Calculations on Pt9Pd6IrP2 in C2/m with r2SCAN meta-GGA yield a mean interband contribution to Im ε between 800 and 2500 nm of 78.3, a spectrally averaged (700–1350 nm) volume-normalised absorption of a small nanosphere in water of 2.9 μm² per μm³ and a spectrally averaged (400–700 nm) volume-normalised absorption of a small nanosphere in water of 14.1 μm² per μm³.
Calculations on Bi2O5Te in Cm with r2SCAN meta-GGA yield an ε∞ of 5.18.
With HSE06 hybrid DFT, we obtain for perovskite KMgF3 in Pm-3m (remark: without LO-TO splitting) a highest phonon wavenumber at q = 0 (without LO–TO splitting) of 443 cm^-1. In experiments on it, the highest zone-centre phonon is 498 cm⁻¹ (cubic perovskite, highest of three infrared-active f1u modes, infrared absorption).
Calculations on Cu4Li7Cl3 in Cmmm (NM calculation) with optB86b-vdW yield a formation enthalpy of -0.80 eV per atom.
With r2SCAN+rVV10, we obtain for Y2SeI2 in P-3m1 a solar absorptance of a flat surface of 55 %, a plasmonic quality factor −ε1/ε2 at 633 nm of 0.00, a R(633 nm) of 33 %, a daylight transmittance at a film thickness of 10 nm of 54 % and a reflectance difference between polarizations at 633 nm of 13 points.
Calculations on monoclinic Pb3P2O8 with r2SCAN+rVV10 yield an average volume per atom of 13.7 Å^3/atom. Experiment gives Pb3P2O8 (C2/c) a volume of 13.93 Å³/atom (diffraction).
With r2SCAN meta-GGA, we obtain for BiB3O6 in Pca2_1 a calculated density of 6.34 g/cm3, a ΔE vs. competing phases of -18 meV/atom and an E_coh per atom of 6.10 eV per atom. In experiments on BiB3O6 (C2), the density is 4.9 g/cm³.
With at 0 K, r2SCAN+rVV10, we obtain for BiKSe2 in Fdd2 a max. clamped EO coefficient rij of 27.39 pm/V, a highest clamped EO figure of merit n³r of 514.3 pm/V and a maximum clamped electro-optic figure of merit n³r/ε (ε along the field) of 40.00 pm/V.
Calculations on K2Mg2(SO4)3 in P213 with r2SCAN, quasi-harmonic to first order yield a direction-averaged linear expansion coefficient αL(300 K) computed with the r2SCAN functional of 13.2 ppm/°C, a r²SCAN mean coefficient of linear thermal expansion (CLTE) between 300 and 1000 K of 14.8 ppm/°C, a r2SCAN-calculated mean Grüneisen constant at 300 K of 1.07 and an isochoric temperature derivative of pressure at 300 K from r2SCAN of 2.28 MPa/K. When K2Mg2(SO4)3 (P213) is measured, the linear thermal expansion coefficient is 13 10⁻⁶/K (langbeinite, 298 K).
Calculations on AlB2 in P6/mmm with linear response in PBEsol yield an electron-phonon mass enhancement parameter λ of 0.43.
With r2SCAN+rVV10, we obtain for α-K2Te2 an average volume per atom of 41.9 Å^3/atom. In experiments on K2Te2 (P-62m), the volume is 43.66 Å³/atom (diffraction).
With HSE06 hybrid DFT, we obtain for Rb2PdI6 in I4/mmm a calculated Eg^dir of 1.18 eV.
With r2SCAN+rVV10, we obtain for AlBe2F7 in P6_3/m an average volume per atom of 12.2 Å^3/atom.
With r2SCAN meta-GGA, we obtain for BaCuSi2P3 in P21/m a calculated bandgap energy of 0.76 eV.
Calculations on Bi2Pd in I4/mmm with r2SCAN+rVV10 yield a calculated density of 11.79 g/cm3, a ΔE vs. competing phases of 49 meV/atom, an E_coh per atom of 3.35 eV per atom and a density of states at the Fermi level of 0.42 per eV per atom. In experiments on it, the density is 11.87 g/cm³ (β, X-ray density).
With r2SCAN+rVV10, we obtain for GaSrLiH6 in P-31c a total magnetic moment per atom of 0.00 Bohr magnetons per atom.
With r2SCAN+rVV10, we obtain for Mg3BN3 in P-6m2 a total magnetic moment per atom of 0.00 Bohr magnetons per atom.
Calculations on CdCu4SeI4 in I-4m2 with HSE06+D3 yield a formation enthalpy of -0.33 eV per atom.
Calculations on MoBr2F in C2/m with rev-vdW-DF2 yield an average volume per atom of 22.9 Å^3/atom.
Calculations on Na3Ge3AsP2 in R3m with r2SCAN meta-GGA yield a total magnetic moment per atom of 0.00 Bohr magnetons per atom.
Calculations on NH4In2I3 in P3m1 with rev-vdW-DF2 yield a formation enthalpy of -0.44 eV per atom.
Calculations on Pd3Ti4Si4 in Pm with r2SCAN meta-GGA yield a total magnetic moment per atom of 0.00 Bohr magnetons per atom.
Calculations on CoCuSr2O5 in I4mm with r2SCAN meta-GGA yield an average volume per atom of 12.7 Å^3/atom.
With r2SCAN meta-GGA, we obtain for HfSc2N in P6_3/mmc a calculated density of 6.72 g/cm3, a ΔE vs. competing phases of 98 meV/atom, an E_coh per atom of 5.81 eV per atom and a density of states at the Fermi level of 0.86 per eV per atom.
With r2SCAN+rVV10, we obtain for InBi2Se4I in R3m a conduction-band effective mass of 0.58 m_e.
Calculations on Li2PbO2 in Fdd2 with r2SCAN meta-GGA yield a conduction-band effective mass of 0.65 m_e.
With r2SCAN meta-GGA, we obtain for Cd2Mg3 in P4/mbm a total magnetic moment per atom of 0.00 Bohr magnetons per atom.
Calculations on In4CdRb2As in P4mm with DFT (PBEsol) yield a formation enthalpy of -0.20 eV per atom.
With r2SCAN meta-GGA, we obtain for Cu2BaSb2 in I4/mmm a Fermi velocity (RMS average) of 7.34 10⁵ m/s and an intermediate-to-minimum plasma frequency ratio of 2.7.
Calculations on CaNa2TeBr2 in I4/mmm with r2SCAN+rVV10 with independent particles and HSE06's gap, where absorption reaches 1 per μm yield an absorption onset (α = 1 μm⁻¹) of 3.20 eV.
With r2SCAN, averaged at 300 K, we obtain for SrZn2P2 in P-3m1 a direction-averaged hole mass of 0.37 m_e.
Calculations on Pt2RhTi in P4/mmm with r2SCAN meta-GGA yield a total magnetic moment per atom of 0.00 Bohr magnetons per atom.